## Li4Sr3Sb4 (Immm)
PBE results
density: 4.47 g/cm³
energy above competing phases: -12 meV/atom
cohesive energy: 2.89 eV/atom
states at Fermi level: 0.17 per eV per atom
experimental value: density 4.52 g/cm³ (single crystal, measured density)

## monoclinic strontium iron tungstate
r²SCAN+U results
calculated band gap: 1.71 eV

## Sc2Pt2Al (P4/mbm)
r2SCAN results
volume: 18.2 Å³/atom

## Cs5AuSn4 (Cc)
HSE06 results
calculated band gap: 1.35 eV

## CaMg9O10 (Pmmm)
PBEsol results
magnetic moment: 0.00 μB/atom

## rubidium lead bromide (RbPbBr3) (Cmcm)
r²SCAN+rVV10 results
volume: 35.4 Å³/atom

## sodium manganese dioxide (NaMnO2) (Pnnm)
r²SCAN+U+rVV10 results
volume: 11.1 Å³/atom
experimental value: NaMnO2 (C2/m): volume 10.70 Å³/atom (diffraction)

## CuCoF6 (C2/c)
r²SCAN+U results
formation energy: -1.89 eV/atom

## Fr2InBr5 (P4/mmm)
r2SCAN results
formation energy: -1.55 eV/atom

## U3SnN (Pm-3m)
r2SCAN results
magnetic moment: 1.99 μB/atom

## LuHfOs2 (Fm-3m), spin-restricted
r2SCAN results
volume: 17.6 Å³/atom

## K4MnO3I2 (C2/m)
r2SCAN results
largest atomic moment: 2.41 μB
magnetisation: 0.00 T
lead of parallel spins over the best other order: -157 meV per magnetic atom